## CaBi2 (Cmcm)
LDA results
ΔH_f: -0.64 eV/atom

## Cs₂Cd₃Te₄ (#72)
HSE06 results
ΔH_f: -0.86 eV/atom

## xenotime YPO₄ (#141)
HSEsol results
ΔH_f: -3.29 eV/atom

## B2 ScAl (#221)
PBE results
ΔH_f: -0.45 eV/atom

## Pb4V2O4(Se2O5)(SeO3)4 (Fdd2)
HSE06+D3 results
ΔH_f: -1.25 eV/atom

## lacunar spinel GaNb₄S₈
r2SCAN+D3 results
ΔH_f: -1.21 eV/atom

## Rh₂VSn (#139)
r2SCAN+rVV10, corrected for spin-orbit coupling results
ΔH_f: -0.50 eV/atom

## BaZnP₂O₇ (#2)
r2SCAN+rVV10 results
ΔH_f: -2.67 eV/atom

## YbB₆ (#221)
r2SCAN results
ΔH_f: -0.49 eV/atom

## InSb-I
PBEsol results
ΔH_f: -0.07 eV/atom
observed: formation enthalpy = -30.5 kJ/mol

## Ba₂V₂Te₂O₁₁ (#11)
PBEsol results
ΔH_f: -2.22 eV/atom

## L12-ordered Mn₃Ir
r2SCAN+D3 results
ΔH_f: -0.36 eV/atom

## cubic Y2O3 (Ia-3)
rVV10 results
ΔH_f: -3.80 eV/atom
observed: formation enthalpy = -1905.3 kJ/mol, or -3.9494 eV/atom (298 K)

## alpha-Co₂SiO₄
RPBE results
ΔH_f: -1.39 eV/atom
observed: formation enthalpy = -1412 kJ/mol (olivine, 298.15 K)

## K₂WO₄ (#12)
PET-MAD (a learned potential that was trained on r2SCAN), at its own relaxed structure and not DFT's results
ΔH_f: -2.39 eV/atom
observed: formation enthalpy = -1510.3 kJ/mol

## monoclinic La₂Ti₂O₇
r2SCANh results
ΔH_f: -3.68 eV/atom

## Mn4Nb2O9 (P-3c1)
r2SCAN+D3 results
remark: D3 may have made this false
ΔH_f: -2.47 eV/atom

## Zr₂Ag (#139)
optB88-vdW results
ΔH_f: -0.13 eV/atom

## Zr₂Co (#140)
optB88-vdW results
ΔH_f: -0.30 eV/atom
observed: formation enthalpy = -79.19 kJ/mol (298 K, direct synthesis calorimetry)

## scheelite-type CaMoO₄ (#88)
PBE0 results
ΔH_f: -2.56 eV/atom
observed: formation enthalpy = -369.5 kcal/mol, or -2.671 eV/atom (298 K)

## RbBa₂P₅O₁₅ (#7)
r2SCAN+D3 results
ΔH_f: -2.70 eV/atom

## zinc-blende AlAs
MACE-MPA-0 (a learned potential that was trained on PBE), at its own relaxed structure and not DFT's results
ΔH_f: -0.49 eV/atom
observed: formation enthalpy = -120 kJ/mol

## Ni₂SiO₄ (#227)
r2SCANh results
ΔH_f: -2.17 eV/atom
observed: formation enthalpy = -1390 kJ/mol, or -2.058 eV/atom (powder, 298.15 K)

## Na₂In₂SiS₆ (#9)
revPBE results
ΔH_f: -0.83 eV/atom

## MnP-type PtGe (#62)
PET-MAD (a learned potential that was trained on r2SCAN), at its own relaxed structure and not DFT's results
ΔH_f: -0.46 eV/atom
observed: formation enthalpy = -91 kJ/mol (by direct synthesis calorimetry)

## Bi3(TeO6)(BO3) (P63)
optB86b-vdW results
ΔH_f: -1.57 eV/atom

## Tl4Ta2S11 (P-1)
HSE06 results
ΔH_f: -0.64 eV/atom

## CsVO₃ (#57)
r2SCAN+D3 results
ΔH_f: -2.56 eV/atom

## EuB6 (Pm-3m)
rev-vdW-DF2 results
ΔH_f: -0.49 eV/atom

## Na₃Sn₂ClF₆ (#167)
vdW-DF2 results
ΔH_f: -2.65 eV/atom

## Ta₂NiS₅ (#63)
MS2 results
ΔH_f: -0.94 eV/atom

## Li₂WO₃(TeO₃) (#14)
SCAN results
ΔH_f: -2.03 eV/atom